{"compound": "BiTe", "space_group": "P-3m1", "method": "r2SCAN+D4", "formation energy per atom [eV/atom]": -0.2, "experimental value": "formation enthalpy -34 kJ/mol (298 K, EMF of concentration cells)"}
{"compound": "chalcopyrite CuBSe2", "space_group": "I-42d", "method": "DFT (r2SCAN)", "formation energy per atom [eV/atom]": -0.2}
{"compound": "cubic CoTe", "space_group": "F-43m", "method": "r2SCAN+rVV10", "formation energy per atom [eV/atom]": 0.1, "experimental value": "CoTe (P63/mmc): formation enthalpy -39 kJ/mol (298 K)"}
{"compound": "monoclinic TiMo2Te6", "space_group": "Cm", "method": "r2SCAN+rVV10", "formation energy per atom [eV/atom]": -0.4}